Computed values

formula	space group	lab value	functional	cell volume per atom [A^3/atom]
Tm16SbTe26	#5	-	r²SCAN+rVV10	33.3
ordered VSiSb0.25As0.75	#99	-	revTPSS	14.6
BiSbO3	Pna21	-	r2SCAN meta-GGA	17.7
Th3Os4Si4	Immm	-	r2SCAN meta-GGA	19.2
TiW4C5	#194	-	r2SCAN meta-GGA	10.3
Pa3SbN4	#123	-	r2SCAN meta-GGA	17.0
Y7Ga16Pb	#191	-	r2SCAN meta-GGA	21.2
CrB4	Pnnm	CrB4 (Immm): volume = 7.48 Å³/atom (293 K, diffraction)	r2SCAN meta-GGA	7.3
Hg(NO3)2	#205	-	r²SCAN+D4	12.7
AgHf3S6	#162	-	r²SCAN+rVV10	21.4
Li4Fe4V4O15(OH)	#1	-	r²SCAN+U	10.9
PtZn3	#139	-	r2SCAN meta-GGA	13.9
LuSeCl	#59	-	r²SCAN+D4	27.4
V2O5	#82	V2O5 (Pmmn): volume = 12.65 Å³/atom (diffraction)	r²SCAN+rVV10	11.5
Pt5Au	#59	-	r2SCAN meta-GGA	15.7
SrCa2SnTe4	#139	-	r2SCAN meta-GGA	34.0
W9Si18N36F	#187	-	r2SCAN meta-GGA	10.8
Zn3CoMn3O7	P63	-	r2SCAN meta-GGA	12.3
Sc2Tc3Si	P63/mmc	-	r2SCAN meta-GGA	16.3
Cr2P	#11	Cr2P (Imm2): volume = 12.10 Å³/atom (diffraction)	r2SCAN meta-GGA	13.3
Ca3N2	#206	-	r2SCAN meta-GGA	18.5
Ba2Ru2Cu4As3P2	#139	-	r2SCAN meta-GGA	19.2
TaV3Se8	#187	-	r²SCAN+rVV10	21.0
TaWN	P4/nmm	-	r2SCAN meta-GGA	12.4